DFT results

Task: estimate the PBEsol result for the (10-10) face of alpha-UO$_3$ in P-3m1, trigonal (16.3 Å thick film).
Answer: theoretical band gap 1.73 eV
Experiment gives UO3 (P-3m1) a band gap of 2.26 eV (film, UV-vis spectroscopy).

Q: What does MS0 give for a substitutional Mo impurity (Mo$_{\mathrm{Sn}}$) in alpha-Sn (1 of 32 replaced)?
A: The density of states within about 0.4 eV of the Fermi level is 0.125 states/eV per atom, the net spin moment of the cell is 2 μB and the largest spin moment on one atom is 1.737 μB.